First-principles data

| Crystal | Space group | System | Functional | Remark | Result | expt. |
|---|---|---|---|---|---|---|
| K2HgO2 | I4/mmm | - | r2SCAN | - | theoretical band gap 2.49 eV | - |
| CoAuTe4 | P2/m | - | r2SCAN | - | energy of formation -0.12 eV per atom | - |
| La4Ti3O12 | R-3 | - | HSEsol | - | theoretical least direct gap 4.60 eV; theoretical band gap with spin-orbit coupling 4.57 eV; density 6.55 g/cm³; energy above competing phases 7 meV/atom | band gap = 3.95 eV (powder, diffuse reflectance onset), optical gap = 3.9 eV (at an unstated temperature, from a diffuse-reflectance Tauc plot, on a powder) |
| Sr2Au6Zn3 | R-3c | - | r2SCAN | - | density 11.45 g/cm³; energy above competing phases -29 meV/atom; cohesive energy 3.19 eV/atom; states at Fermi level 0.33 per eV per atom | - |
| CsTbW2O8 | C2/c | - | r2SCAN | - | density 7.91 g/cm³; energy above competing phases -7 meV/atom | - |
| NaYI4(1 1 0) slab | P2/c | - | r2SCAN | - | surface energy 0.14 J/m² | - |
| CaMnSnO4 | Pnma | - | r²SCAN+U | - | theoretical band gap 0.53 eV | - |
| Ti7Nb(CO3)16 | P-1 | - | r2SCAN | the magnetic order is undecided | net moment 0.01 μB per atom | - |
| Sc6AsS3 | P2_1/m | - | r2SCAN | - | theoretical band gap 0.00 eV | - |
| NaTbSe2 | R-3m | - | the study of doping limits (r²SCAN, against HSE06's band edges) | - | n-type doping limit below the conduction-band bottom -0.54 eV; p-type doping limit above the valence-band top 0.25 eV | - |
| Hf3ZrN2 | C2/m | - | r2SCAN | - | density 11.52 g/cm³; energy above competing phases 9 meV/atom; cohesive energy 7.08 eV/atom; states at Fermi level 0.73 per eV per atom | - |
| lead sulfide (PbS) | Cmcm | magnesium interstitial | the study of a defect (r²SCAN+rVV10, against HSE06's band edges) | - | defect's formation energy in mid-gap, under the growth that favours it 1.11 eV | - |
| Ca2MgO3 | P-3m1 | zinc interstitial | the study of a defect (r²SCAN, against HSE06's band edges) | - | defect's formation energy in mid-gap, under the growth that favours it 3.39 eV; interstitial's formation energy in mid-gap, from its element 3.39 eV | - |
| K2CdSnO4 | P2/c | - | r²SCAN+rVV10 | - | bulk modulus 100 GPa | - |
| BaAlO(BO3) | P2_1/c | - | r2SCAN | - | density 4.39 g/cm³; energy above competing phases 54 meV/atom; cohesive energy 6.35 eV/atom | - |
| Sc11Ga20MoO48 | F222 | - | HSE06 | - | theoretical band gap 2.06 eV | - |
| Rh3Cu2Sb(0001) slab | P-62m | - | r²SCAN+rVV10 | - | surface energy 1.92 J/m² | - |
| ZnGa2GeN4 | Pmn2_1 | - | HSE06 | - | complexity factor of the electrons in HSE06 1; electron mass in HSE06, in the lightest direction 0.20 mₑ; electron mass in HSE06, in the heaviest direction 0.23 mₑ; least vertical distance from the electrons' band to the next, near its edge, in HSE06 2.46 eV; assured complexity factor of the electrons in HSE06 1; assured density-of-states mass of the electrons in HSE06 0.21 mₑ | - |
| berndtite (tin disulfide) | P-3m1 | - | r²SCAN+rVV10 | - | theoretical least direct gap 2.20 eV | smallest direct gap = 2.88 eV (CdI2 type, single crystal, forbidden direct transitions, optical absorption) |
| Os2Si | Pnma | - | r2SCAN | - | net moment 0.00 μB per atom | - |
| AgZn2AlSe4 | I-42m | - | r²SCAN+rVV10 | - | theoretical least direct gap 1.66 eV | - |
| FeRh36Sn23 | R3 | - | r2SCAN | - | density 10.17 g/cm³; energy above competing phases 87 meV/atom; cohesive energy 4.92 eV/atom; states at Fermi level 0.30 per eV per atom | - |
| Ni5Si3 | P63/mcm | interstitial Cl | r2SCAN | - | binding energy of one added Cl atom -2.39 eV; volume that one added Cl atom takes up 19.2 Å³; change of the cell's net moment with one Cl atom added 0.00 μB | - |
| iridium oxide (IrO2) | P4_2/mnm | - | r²SCAN+rVV10 | - | net moment 0.00 μB per atom | - |